Simulation summary

Task: estimate the OFR2 result for Na2ZnSn2S6 (Fdd2).
Answer: formation enthalpy -0.76 eV per atom

Task: estimate the r2SCAN0 result for PrLuSe3 (Cmcm).
Answer: unit-cell edge length a 4.037 Å, b-axis lattice constant 13.119 Å and c-axis lattice parameter 9.943 Å
In experiments on it, a = 4.005, b = 12.996, c = 9.865 Å (193 K, diffraction, on the paper's own axes).

Task: estimate the HSE06+D3 result for Sb2O5 (C2/c).
Answer: calculated direct band gap 2.66 eV

Q: What does OFR2 give for chalcopyrite CuAlTe2?
A: The unit-cell edge length a is 5.996 Å and the c-axis lattice parameter is 11.922 Å.
Measurements on it find a = 5.96 Å (chalcopyrite, 300 K).

Task: estimate the optB86b-vdW result for orthorhombic LiBH4.
Answer: calculated direct band gap 6.97 eV

Q: What does r2SCAN0 give for tetragonal Heusler Rh2FeSn?
A: The net magnetization is 1.09 Bohr magnetons per atom.
Measurements on it find a saturation moment per atom of 0.76 μB (tetragonally distorted Heusler, from low-field study).

Q: What does r2SCAN+rVV10 give for CePO4 (P2_1/c)?
A: The spin moment at the Ce site is 0.95 μB.

Task: estimate the optB86b-vdW result for PtHg2 (P4/mmm).
Answer: unit-cell edge length a 4.764 Å and c-axis lattice parameter 2.962 Å
Measurements on it find a = 4.68, c = 2.91 Å.

Task: estimate the vdW-DF-cx result for hexagonal FeGe (P6/mmm).
Answer: unit-cell edge length a 4.909 Å and c-axis lattice parameter 3.996 Å
Measurements on it find a = 4.993, c = 4.053 Å (B35 (CoSn-type) kagome, single crystal, 270 K, synchrotron single-crystal XRD).

Q: What does r2SCAN+rVV10 give for rock-salt KCl (Fm-3m)?
A: The bulk modulus K is 21 GPa.
As measured, it has a bulk modulus of 17.4 GPa (ultrasonic).

Q: What does r2SCAN+D3 give for Cu2ZnSiS4 (Pmn21)?
A: The calculated band-gap energy is 1.87 eV.
In the lab, Cu2ZnSiS4 (Pmn21) shows an optical gap of 3.25 eV (orthorhombic wurtz-stannite, optical band edge).

Q: What does LAK give for rock-salt YbS?
A: The isotropic shear modulus is 53.0 GPa, the tensile modulus (isotropic) is 126 GPa, the ν (polycrystalline) is 0.191, the C11 is 169 GPa, the C12 is 17.9 GPa and the C13 is 17.9 GPa.

Task: estimate the revTPSS result for Sr(NO3)2 (Pa-3).
Answer: average volume per atom 13.4 Å^3/atom
In experiments on it, the volume is 13.23 Å³/atom (diffraction).

Q: What does HISS give for rock-salt CsF (Fm-3m) (r2SCAN-optimized structure)?
A: The calculated direct band gap is 8.37 eV.

Q: What does PBE+U give for infinite-layer LaNiO2?
A: The bulk modulus K is 134 GPa.

Task: estimate the revTPSS result for 2-MnP4 (P-1).
Answer: spin moment at the Mn site 0.00 μB

Task: estimate the PBE0 result for α-MnS.
Answer: average volume per atom 17.6 Å^3/atom
In experiments on it, the volume is 17.82 Å³/atom (diffraction).

Q: What does vdW-DF2 give for diaspore (AlO(OH)) (Pnma)?
A: The formation enthalpy is -2.50 eV per atom.
Experiment gives it a formation enthalpy of -1001.3 kJ/mol (diaspore, 298.15 K).

Task: estimate the HSE06 result for BaFeF4 (Cmc21).
Answer: average volume per atom 15.6 Å^3/atom
Experimentally, it has a volume of 15.33 Å³/atom (diffraction).

Task: estimate the vdW-DF2 result for orthorhombic CaBr2.
Answer: unit-cell edge length a 6.655 Å, b-axis lattice constant 7.070 Å and c-axis lattice parameter 4.397 Å
Experimentally, CaBr2 (Pnnm) has a = 6.584, b = 6.871, c = 4.342 Å (diffraction, on the paper's own axes).

Task: estimate the PBE0 result for Th3P4-type La3Te4.
Answer: unit-cell edge length a 9.653 Å
Measurements on it find a = 9.628 Å (diffraction).

Task: estimate the optB88-vdW result for La3Si2 (P4/mbm).
Answer: net magnetization 0.00 Bohr magnetons per atom

Q: What does revPBE give for V (Im-3m)?
A: The isotropic shear modulus is 36.0 GPa, the tensile modulus (isotropic) is 101 GPa, the ν (polycrystalline) is 0.404, the C11 is 257 GPa, the C12 is 136 GPa and the C13 is 136 GPa.
Experimentally, it has a shear modulus of 47.85 GPa, a Young's modulus of 127.6 GPa (A2), a Poisson's ratio of 0.36 (bcc), a C11 of 228 GPa (single crystal, 300 K) and a C12 of 120 GPa (298 K, ultrasonic pulse superposition).

Q: What does optB88-vdW give for half-Heusler HfCoSb (F-43m)?
A: The unit-cell edge length a is 6.059 Å.
As measured, HfCoSb (F-43m) has a = 6.04 Å.

Q: What does r2SCAN0 give for 1:2 ordered perovskite Ba3MgTa2O9?
A: The ε(0) is 25.3.
When Ba3MgTa2O9 (P-3m1) is measured, the static permittivity is 24 (ceramic, sintered at 1640 C).

Task: estimate the HSE06+D3 result for wolframite-type MnMoO4 (P2/c) (remark: D3 may have made this false).
Answer: ε(0) 16.5
Experiment gives MnMoO4 (C2/m) a static permittivity of 8.5 (ceramic, microwave frequency).

Q: What does rev-vdW-DF2 give for Tl2SnS3 (C2/m)?
A: The unit-cell edge length a is 23.062 Å, the b-axis lattice constant is 3.885 Å, the c-axis lattice parameter is 7.399 Å and the β is 93.63 °.

Task: estimate the BLYP result for BaYb2CuO5 (Pnma).
Answer: unit-cell edge length a 12.271 Å, b-axis lattice constant 5.700 Å and c-axis lattice parameter 7.412 Å
In the lab, BaYb2CuO5 (Pnma) shows a = 12.065, b = 5.615, c = 7.057 Å (diffraction, on the paper's own axes).

Task: estimate the PET-OMat, harmonic, on a structure that the potential relaxed and DFT didn't result for scheelite-type BaWO4 (remark: without LO-TO splitting).
Answer: maximum zone-center phonon frequency (no LO-TO splitting) 869 cm-1
As measured, BaWO4 (I41/a) has a highest zone-centre phonon of 924 cm⁻¹ (scheelite, tetragonal, powder, Raman).

Q: What does vdW-DF2 give for L12 ThRh3?
A: The unit-cell edge length a is 4.269 Å.
Experimentally, ThRh3 (Pm-3m) has a = 4.146 Å (diffraction).

Task: estimate the BEEF-vdW, with its ensemble's spread result for α-YAl3.
Answer: formation enthalpy -0.44 eV per atom
Experiment gives it a formation enthalpy of -186 kJ/mol (give or take 0.019, at 298 K, by high-temperature Calvet calorimetry).

Q: What does revPBE give for CaC2-type BaO2?
A: The formation enthalpy is -1.72 eV per atom.
When it is measured, the formation enthalpy is -634.2 kJ/mol, or -2.191 eV/atom (298 K, Kubaschewski thermochemical tables).